First-principles data

Fe3Mn [#123]
functional: MACE-MPA-0 (machine-learned potential)
volume: 11.5 Å³/atom

MoSeTe, 2D form, uniaxially strained in-plane by +2.4%, normal to a shortest lattice vector
functional: PET-OMAD-S (machine-learned potential)
energy relative to the unstrained structure: 5.140 meV atom⁻¹
2D uniaxial stress σ (positive in tension): 2.050 N/m

SrCaC2O6 [Pmc21], +2.25% biaxial strain in the (001) plane, other dimensions held
functional: GGA-PBE
CBM effective mass: 0.94 m_0

ClNNaNb [#187]
functional: MACE-MPA-0 (machine-learned potential)
volume: 14.4 Å³/atom

willemite-II N4Si3
functional: GGA-PBEsol
D_calc: 3.461 g/cm³
mean nearest-neighbor separation: 1.748 Å
a: 6.457 Å
mean bond length between the Si site and its 4 nearest neighbours: 1.748 Å
measured: N4Si3 (hexagonal): density = 3.2 g/cm³ (293 K)

KLaO6Ru2 [#123], sheared by +2.4% between the [110] and [001] axes
functional: GGA-PBEsol
mean nearest-neighbor separation: 2.088 Å
shortest O–neighbor distance in the first coordination shell: 1.861 Å
largest O–ligand distance in the first coordination shell: 1.997 Å

In2SeS [P2/m]
functional: PBE+D3
remark: doubtful: it includes the strain energy of another functional's geometry
energy difference ΔE with respect to the P21/m ordered configuration: -0.628 meV atom⁻¹

AgBiBr4 [#10], 1 GPa
functional: GGA-PBE
volume: 32.0 Å³/atom

FePd [#221]
functional: PET-OMat-S (machine-learned potential)
remark: not the ground state
volume: 14.1 Å³/atom

PW [#109]
functional: r²SCAN
DOS within ~0.2 eV of E_F: 0.495 states/eV per atom
mean Fermi velocity ⟨v_F⟩: 5.056 10⁵ m/s

Ba2NbO6V [#123], +1.5% axial strain along [001] at fixed cross-section
functional: GGA-PBEsol
spin polarization around the Fermi energy: 40.46 %
energy relative to the unstrained structure: 2.187 meV atom⁻¹
σ (uniaxial, tension positive): 4.018 GPa

WMo [Cmmm]
functional: r²SCAN
remark: doubtful: it includes the strain energy of another functional's geometry
formation energy from the elements: 0.01 eV per atom

N2NbTi [#123]
functional: rev-vdW-DF2
θ_D from elastic constants: 747.5 K

argutite (GeO2), (100) biaxial strain, ε = -1%
functional: GGA-PBEsol
hole effective mass (harmonic mean over directions): 1.370 m_0
energy relative to the unstrained structure: 2.272 meV atom⁻¹
mean in-plane stress σ_∥ (positive = tensile): -3.706 GPa

TaW2MoN4 [P-3m1]
functional: rSCAN
calculated energy band gap: 0.00 eV

Ba2O6SnZr [#123], uniaxial strain ∥ [100]: +0.5%
functional: rSCAN
CBM effective mass: 0.33 m_0

ordered CdSe0.25S0.75 [#215]
functional: PET-OMat-S (machine-learned potential)
volume: 27.1 Å³/atom

SiTi [#65], (100) biaxial strain, ε = +2%
functional: GGA-PBE
volume: 14.9 Å³/atom

D03 Fe3Ga
functional: GGA-PBEsol
volume: 11.4 Å³/atom
measured: Fe3Ga (Pm-3m): volume = 12.67 Å³/atom (diffraction)

C5Pb2Si3 [#8]
functional: r2SCAN+D3(BJ)
remark: doubtful: it includes the strain energy of another functional's geometry
formation energy from the elements: 0.46 eV per atom

BrNTc [#187]
functional: LDA
volume: 13.4 Å³/atom

CHfNNb [#123]
functional: GGA-PBEsol
DOS within ~0.2 eV of E_F: 0.342 states/eV per atom
mean Fermi velocity ⟨v_F⟩: 8.257 10⁵ m/s
Voigt–Reuss–Hill shear modulus: 198.2 GPa
E_VRH: 486.4 GPa
c11: 515.9 GPa
c12: 244.4 GPa

Ga2TeSe [P3m1]
functional: GW (G0W0@PBE)
calculated smallest valence-to-conduction band gap at the same k-point: 1.065 eV
measured: GaTe0.5Se0.5 (alloy, monoclinic, C2/m): band gap = 1.8 eV (nanostructure, photoluminescence)

BiGaPb6 [#166]
functional: PET-OMat-S (machine-learned potential)
c11: 43.91 GPa
c12: 31.98 GPa
c13: 30.65 GPa
c33: 33.82 GPa
c44: 3.58 GPa

rutile O2Sn [#136]
functional: rev-vdW-DF2
volume: 12.4 Å³/atom
measured: volume = 11.91 Å³/atom (diffraction)

CrTe4V [#74], 2 GPa
functional: GGA-PBE
a: 7.282 Å
lattice parameter b: 7.804 Å
c lattice constant: 10.76 Å
D_calc: 6.663 g/cm³
mean nearest-neighbor separation: 2.693 Å
mean bond length between the Te site and its 3 nearest neighbours: 2.695 Å

Pb2BiVO6 [P4/mmm]
functional: r2SCAN+rVV10
remark: not the ground state
total magnetic moment per atom: 0.10 μB/atom

B2 TiZn [Pm-3m]
functional: GGA-PBEsol
remark: without LO-TO splitting
highest-frequency Γ mode without LO–TO splitting: 232 cm⁻¹

ordered Mg0.5Zn0.5F2 [#65]
functional: r²SCAN
remark: doubtful
hole effective mass (harmonic mean over directions): 2.119 m_0

MoSeTe3W [#156], (0001) biaxial strain, ε = -0.8%
functional: HSE
calculated smallest valence-to-conduction band gap at the same k-point: 1.196 eV

O6Sr2TiZr [#25]
functional: PET-OMat-S (machine-learned potential)
volume: 13.6 Å³/atom

Cr3N8Nb2Zr3 [#6]
functional: GGA-PBEsol
DOS within ~0.4 eV of E_F: 0.343 states/eV per atom
spin polarization around the Fermi energy: -6.42 %
largest local magnetic moment (spin contribution): 1.981 μB